DFT results

Q: What does BEEF-vdW give for Rb2NaBi (#194) (on the lattice of K2NaBi)?
A: The G_H is 8.48 GPa, the VRH Young's modulus is 21.57 GPa, the C11 is 28.51 GPa, the C12 is 10.75 GPa, the C13 is 8.26 GPa and the C33 is 30.17 GPa.

Task: estimate the r2SCAN meta-GGA result for ZrPt6Cu (#123) (at 8 GPa).
Answer: unit cell dimension a 3.921 Å, cell length c 7.760 Å, density ρ 18.45 g cm⁻³, mean nearest-neighbour distance 2.731 Å, distance from copper to the closest atom in its first coordination shell 2.718 Å and longest Cu–neighbour distance in the first coordination sphere 2.773 Å

Q: What does PBE0 give for CoAsO4 (#12)?
A: The calculated minimum direct band gap is 5.137 eV.

Q: What does HSE06 hybrid DFT give for In3Ga4P6As (#160) (+1% biaxial strain in the (0001) plane)?
A: The cell volume per atom is 23.3 A^3/atom.

As measured, unstrained Ca2NiN2 (I4/mmm) has a volume of 15.56 Å³/atom (297 K, diffraction).
Q: What does PET-OMAD-S (machine-learned potential) give for Ca2NiN2 (#12) (+0.5% uniaxial strain along [010])?
A: The cell volume per atom is 14.7 A^3/atom.

Task: estimate the PBEsol+DMFT result for MnPdSeS3 (#8) (+0.8% uniaxial strain along [010]).
Answer: largest long-lived d-shell local moment in the paramagnetic state 3.221 μ_B and largest instantaneous d-shell magnetic moment 3.454 μ_B

Task: estimate the GGA-PBEsol result for CaGaAl (#194).
Answer: enthalpy of formation -0.38 eV/atom

Task: estimate the HSE06 hybrid DFT result for NiPdAuZn3 (#139) (-1.5% biaxial strain in the (110) plane).
Answer: calculated bandgap 0.00 eV